beta-PdCu was studied in PET-MAD-S 1.6 (machine-learned potential), where its ΔEf equals -0.1 eV per atom. When it is measured, the formation enthalpy is -25.3 kJ/mol.
TlGaGe2Te2 [R3m] was studied in PET-OMAD-S+D3(BJ) (machine-learned potential), where its ΔEf equals 0.0 eV per atom.
Mg3ZnO4 [Pm-3m] was studied in DFT (PBEsol), where its ΔEf equals -2.5 eV per atom.
Within DFT (PBEsol), Ni3Sn-type LaAl3 [P63/mmc] is found to have a ΔEf of -0.4 eV per atom. Experimentally, it has a formation enthalpy of -176 kJ/mol (powder, direct calorimetry).
In6AlP2As5 [Cm] was studied in PET-OMAD-S+D3(BJ) (machine-learned potential), where its ΔEf equals -0.2 eV per atom.
MgSn3O4 [Amm2] was studied in RPBE+D3 (remark: doubtful: it includes the strain energy of another functional's geometry), where its ΔEf equals -1.5 eV per atom.
LaLuO3 [Pnma] was studied in PBE+D3(BJ) (remark: doubtful: it includes the strain energy of another functional's geometry), where its ΔEf equals -3.5 eV per atom.
Within PET-OMat-S (machine-learned potential), SnSeS [Imma] is found to have a ΔEf of -0.4 eV per atom.
Within DFT (r2SCAN), Hf3S3Te2Se [P31m] (remark: doubtful: it includes the strain energy of another functional's geometry) is found to have a ΔEf of -1.5 eV per atom.
AlFe2Co3 [P-3m1] was studied in MACE-MPA-0 (machine-learned potential), where its ΔEf equals -0.2 eV per atom.
Within PBEsol+D3(BJ)+SOC, In3GaP4 [P-43m] (remark: doubtful: it includes the strain energy of another functional's geometry) is found to have a ΔEf of -0.2 eV per atom.
Cs3RbO4 [C2] was studied in DFT (PBEsol), where its ΔEf equals -1.1 eV per atom.
Zn3As2P4 [P-43m] was studied in DFT (LDA), where its ΔEf equals 0.1 eV per atom.
Within DFT (PBE), LaY3P4 [I4/mmm] is found to have a ΔEf of -1.6 eV per atom.
Within PET-OMat-S (machine-learned potential), zinc-blende indium bismuthide is found to have a ΔEf of 0.0 eV per atom.
Within DFT (PBE), Li2ZnSi2O6 [P2] is found to have a ΔEf of -2.4 eV per atom.